Computed values

Crystal & Space group & Functional & Volume per atom [A^3/atom] & experiment \\
\hline
Mn4NiPt5 & No. 47 & r2SCAN & 14.4 & - \\
Ca3PdRh & No. 69 & r2SCAN & 24.1 & - \\
CaCu4Ga2Zn & No. 166 & r2SCAN & 15.8 & - \\
Sr2Ca2Bi2O & I4/mmm & r2SCAN+rVV10 & 28.3 & - \\
CuZn2 & No. 12 & r2SCAN & 12.9 & - \\
RhRuY4 & No. 15 & r2SCAN & 25.2 & - \\
Sc3Pd4Ag & R-3m & r2SCAN & 17.2 & - \\
BaCa2Zn3 & No. 123 & r2SCAN & 27.1 & - \\
CeCs3S6Y2 & No. 12 & r2SCAN+rVV10 & 29.6 & - \\
beta-O6SU & - & r2SCAN & 15.5 & volume = 15.08 Å³/atom (diffraction) \\
Sc2ZnZr & No. 44 & r2SCAN & 21.3 & - \\
F5FeIn & No. 71 & r2SCAN+U & 15.1 & - \\
Eu5S12Zr3 & No. 189 & r2SCAN & 23.3 & - \\
Fe3Hf4Pd & No. 47 & r2SCAN & 16.4 & - \\
F10FrLu3 & No. 156 & r2SCAN & 16.8 & - \\
CsNiPu2Se4 & No. 63 & r2SCAN+rVV10 & 27.8 & - \\
CuGaPt6 & No. 123 & r2SCAN & 14.7 & - \\
Rb2TlCdBr6 & P21/c & r2SCAN+rVV10 & 33.8 & - \\
Mg3Ru2Y2 & No. 12 & r2SCAN & 21.8 & - \\
La3Sn3Zn & No. 12 & r2SCAN & 29.4 & - \\
CeHPtSb & No. 156 & r2SCAN & 18.9 & - \\
O3PtSr2 & No. 71 & r2SCAN & 15.2 & - \\
Rb3(B12H12)Cl & R-3m & r2SCAN & 11.8 & - \\
FeMg14Sn & No. 38 & r2SCAN & 21.6 & - \\